ScCo3B2 (P6/mmm), uniaxial strain ε = +1% along [11-20] by MACE-MPA-0 (machine-learned potential) => volume 10.2 Å³ per atom [experiment: unstrained ScCo3B2 (P6/mmm): volume = 10.23 Å³/atom (diffraction)]
rhombohedral BiAlO3, (11-20) biaxial strain, ε = +1.6% by optB88-vdW => volume 11.8 Å³ per atom
CaHfCu4Al2 (P-6m2) by DFT-HSE06 => volume 17.0 Å³ per atom
Ta2Al (P6_3/mmc) by DFT-PBEsol => volume 16.7 Å³ per atom
Cs2LaBiS4 (P2/m) by DFT (LDA) => volume 29.8 Å³ per atom
ordered Sr0.5Ca0.5GeSe2 (P2/m), (001) biaxial strain, ε = +2.4% by WC => volume 25.9 Å³ per atom
Mo2BP (P6_3/mmc) by revTPSS => volume 12.7 Å³ per atom
Fr4ZnP2 (R-3m) by DFT-PBEsol => volume 42.7 Å³ per atom
Nb3Pd (Cmmm) by DFT-PBEsol => volume 16.7 Å³ per atom
HfF4 (Fdd2) by DFT-PBEsol (remark: doubtful) => volume 14.9 Å³ per atom [experiment: HfF4 (C2/c): volume = 11.89 Å³/atom (diffraction)]
ordered Sn0.5Ge1.5C (P3m1), (0001) biaxial strain, ε = -1.6% by DFT-HSE06 => volume 16.4 Å³ per atom
3C-SiC, (111) biaxial strain, ε = +1.5% by GFN1-xTB (tight binding) => volume 11.5 Å³ per atom [experiment: unstrained SiC (F-43m): volume = 10.35 Å³/atom (diffraction)]
ordered WSi0.5Ge1.5 (Amm2) by SCAN => volume 14.4 Å³ per atom
RbKPdC2 (P3m1) by DFT (LDA) => volume 23.3 Å³ per atom
Bi3Sb3WO12 (R3) by AM05 => volume 15.2 Å³ per atom
Zn3SSeTe (Imm2) by DFT-PBEsol => volume 23.0 Å³ per atom
MgMoN2 (P6_3/mmc), under 3 GPa by DFT (LDA) => volume 9.2 Å³ per atom [experiment: MgMoN2 (P63/mmc) at ambient pressure: volume = 9.68 Å³/atom (298 K, diffraction)]
HfNi6Ga (P4/mmm) by DFT-r2SCAN => volume 11.8 Å³ per atom
trigonal Se, (10-10) biaxial strain, ε = -1% by rev-vdW-DF2 => volume 25.1 Å³ per atom [experiment: unstrained Se (P3221): volume = 27.10 Å³/atom (diffraction)]
PtCu (P4mm) by DFT-HSE06 => volume 13.6 Å³ per atom
SrRhSn (P4/nmm) by r²SCAN+SOC => volume 25.8 Å³ per atom
rock-salt ZrN (Fm-3m), -1.2% uniaxial strain along [001] by revTPSS => volume 11.9 Å³ per atom [experiment: unstrained ZrN (Fm-3m): volume = 11.99 Å³/atom (diffraction)]
ScTaTiFe3 (I4/mmm) by PET-OMat-S (machine-learned potential) => volume 14.1 Å³ per atom
Cu2ZnHfS4 (I-42m) by DFT-PBEsol => volume 19.2 Å³ per atom